{"compound": "Te4Se5", "space_group": "#156", "method": "r2SCAN+rVV10", "formation energy [eV atom⁻¹]": 0.0}
{"compound": "Ba2Sn intermetallic", "space_group": "#225", "method": "DFT-r2SCAN", "mass per unit volume [g/cm³]": 4.37, "decomposition energy ΔE_d (compound minus competing phases) [meV/atom]": 44, "cohesive energy per atom [eV atom⁻¹]": 3.17}
{"compound": "CuIrS4", "space_group": "P21/c", "method": "r2SCAN+rVV10", "mass per unit volume [g/cm³]": 6.83, "cohesive energy per atom [eV atom⁻¹]": 4.37, "electronic density of states at the Fermi level N(E_F) [per eV per atom]": 0.18}
{"compound": "plutonium zirconium nitride PuZrN2", "space_group": "#141", "method": "DFT-r2SCAN", "net magnetization [Bohr magnetons per atom]": 0.0}
{"compound": "RbAu(IO3)4", "space_group": "#5", "method": "DFT-PBE", "V/N [Å3/atom]": 19, "lab value": "volume = 16.34 Å³/atom (293 K, diffraction)"}
{"compound": "DyCrO4", "space_group": "I41/amd", "method": "DFT-PBE", "remark": "4f moments left out", "maximum local magnetic moment [Bohr magnetons]": 0.74, "magnetic polarization J [T]": 0.14, "magnitude of the spin polarisation of the Fermi-level density of states [%]": 100, "energetic preference for ferromagnetism over the lowest-lying alternative ordering [meV per magnetic atom]": 14, "lab value": "DyCrO4 (scheelite, I41/a): ordered moment = 9.67 μB (for Dy, 1.2 K, neutron powder diffraction)"}
{"compound": "thallium bismuth copper oxide Tl2Bi2CuO5", "space_group": "#75", "method": "r2SCAN+rVV10", "formation energy [eV atom⁻¹]": -1.0}
{"compound": "strontium lead sulfide Sr2PbS3", "space_group": "#164", "method": "r2SCAN+rVV10", "mass per unit volume [g/cm³]": 4.91, "decomposition energy ΔE_d (compound minus competing phases) [meV/atom]": 16, "cohesive energy per atom [eV atom⁻¹]": 4.58}